First-principles data

Formula  Symmetry  Case  Theory  K0 [GPa]  measured
ordered Mg0.5Cd0.5Te  Cm, monoclinic  -  PET-OMAD-S (machine-learned potential)  37  -
AuCu3-type YSn3  Pm-3m, cubic  -  GGA-PBEsol  65  -
fcc NiH  -  -  GGA-PBE  200  bulk modulus = 191 GPa (gamma2, fcc metal lattice with octahedral H (rocksalt), powder, 300 K, x-ray diffraction equation of state)
AlBNP  R3m, rhombohedral  strained +1.5% in shear between [1-100] and [0001]  PBE+D3(BJ)  172  -
ZrIrSi3  I4mm  -  PET-OMAD-S (machine-learned potential)  159  -
AuSb2  Pa-3, cubic  P = 8 GPa  PET-OMAD-S (machine-learned potential)  123  -
ordered K0.25Li0.75I  Pm-3m, cubic  -  PBE+D3(BJ)  19  -
ordered Hf0.25Zr0.25Ti0.5N  P4/mmm, tetragonal  -  MACE-MPA-0 (machine-learned potential)  259  -
NbMo  Pm-3m, cubic  1/1 superlattice  MACE-MPA-0 (machine-learned potential)  254  -
Li2CuPb  F-43m  -  PET-OMat-S (machine-learned potential)  45  -
Al3NP2  P3m1, trigonal  -  LDA  107  -
rock-salt ScSe  Fm-3m  -  GGA-PBE  83  -